[HSE06@PBE] Ba2BiTaO6 (barium bismuth tantalum oxide) [Amm2], fixed Pb2BiTaO6 cell: calculated band gap = 1.93 eV [experiment: Ba2BiTaO6 (R-3): band gap = 3.2 eV (film, 40 nm, optical absorption)]
[PET-OMat-S (machine-learned potential)] HgZn2Pb intermetallic [F-43m]: elastic modulus C11 = 29.24 GPa, elastic modulus C12 = 39.30 GPa, elastic modulus C44 = -62.98 GPa
[PBE] VMoB4 (vanadium molybdenum boride) [P-6m2]: formation energy per atom = -0.54 eV per atom
[PBEsol] Li4CdGeO4 [C2/m]: ρ_calc = 4.293 g cm⁻³, mean nearest-neighbour distance = 1.920 angstrom, unit-cell parameter a = 12.68 angstrom, unit-cell parameter b = 2.932 angstrom, cell parameter along the c axis = 5.927 angstrom, conventional unit-cell parameter β = 103.7 °
[PBE] GeSiO4 [P21], at 3 GPa: hole effective mass mh* harmonically averaged over directions = 2.174 m_e
[PET-OMAD-S (machine-learned potential)] ScIn2AlN4 (scandium indium aluminum nitride) [P4mm]: volume = 11.3 A^3/atom
[PBEsol] MgIn4P4O [P-43m]: formation energy per atom = 0.07 eV per atom
[r2SCAN] IrCu [P-1]: unit-cell parameter a = 4.370 angstrom, unit-cell parameter b = 6.009 angstrom, cell parameter along the c axis = 6.043 angstrom, ρ_calc = 15.38 g cm⁻³, mean nearest-neighbour distance = 2.435 angstrom, shortest interatomic distance involving Ir = 2.460 angstrom
[rSCAN] GdO2 (gadolinium oxide) [Fm-3m], pressurized to 4 GPa: electronic DOS in a window of about ±0.2 eV centered on the Fermi energy = 0.721 states/eV per atom, ⟨vF⟩ = 2.586 10⁵ m/s, spin polarization near the Fermi level = 100 %, maximum local spin moment = 6.676 μ_B
[PBE] CdIn2GeO6 [P-6m2], pressurized to 15 GPa: electronic DOS in a window of about ±0.2 eV centered on the Fermi energy = 0.085 states/eV per atom
[r2SCAN] Y2GeSiO7 [Cm]: formation energy per atom = -3.21 eV per atom
[r2SCAN+rVV10] Ga2AlAs2Sb [P3m1] (remark: without LO-TO splitting): maximum zone-center phonon frequency (no LO-TO splitting) = 364 cm-1
[HSE06] Pb2ZrHfO6 (lead zirconium hafnium oxide) [I4mm]: calculated direct band gap = 3.706 eV
[SevenNet-0 (machine-learned potential)] ZrCoAs [F-43m] (remark: without LO-TO splitting): maximum zone-center phonon frequency (no LO-TO splitting) = 203 cm-1
[HSE06@PBE] Mg2CdZnO4 (magnesium cadmium zinc oxide) [Pm]: calculated band gap = 2.77 eV
[PBEsol] ordered In0.25Ga0.75P [P3m1], fixed InGa3As4 cell: hole effective mass mh* harmonically averaged over directions = 0.159 m_e
[PBEsol] La2FeAlO6 (lanthanum iron aluminum oxide) [R-3], -3% biaxial strain parallel to (0001): strain along the (0001) plane normal = 2.337 %
[SevenNet-l3i5 (machine-learned potential)] Hf2ZrNbO8 (hafnium zirconium niobium oxide) [Pmm2], +1.5% biaxial strain in (001), no Poisson relaxation: strain energy Es = 8.561 meV/atom, average in-plane normal stress (+ tensile, − compressive) = 7.820 GPa
[PBEsol] ordered Ta0.5Nb0.5N [Fdd2]: volume = 10.6 A^3/atom
[PBE+D3(BJ)] ordered MoS1.5Te0.5 [Imm2], +2.25% biaxial strain parallel to (010): distance from Te to its farthest first-shell neighbor = 2.708 angstrom, strain along the (010) plane normal = -0.968 %
[PBEsol] YAl2Si2 (yttrium aluminum silicide) [P-3m1], pressurized to 8 GPa: lowest optical phonon frequency at Γ (imaginary shown as negative) = 167.9 cm-1
[PBE+D3(BJ)] Al4TeSeS2 [P3m1], [11-20] axis strained uniaxially by +1%: hole effective mass mh* harmonically averaged over directions = 0.303 m_e, strain energy Es = 0.580 meV/atom, uniaxial stress (tension positive) = 0.836 GPa
[LDA] LiPt4Au2Cd intermetallic [Pmmm], -1.2% biaxial strain parallel to (001): unit-cell parameter a = 2.741 angstrom, unit-cell parameter b = 5.444 angstrom, cell parameter along the c axis = 8.165 angstrom, ρ_calc = 17.64 g cm⁻³, mean nearest-neighbour distance = 2.695 angstrom, shortest bond length from Pt to its first coordination sphere = 2.667 angstrom
[r2SCAN+D3(BJ)] Ga4TeSeS2, ultrathin sheet, in-plane strain: +2%, biaxial: electron effective mass = 0.20 m_e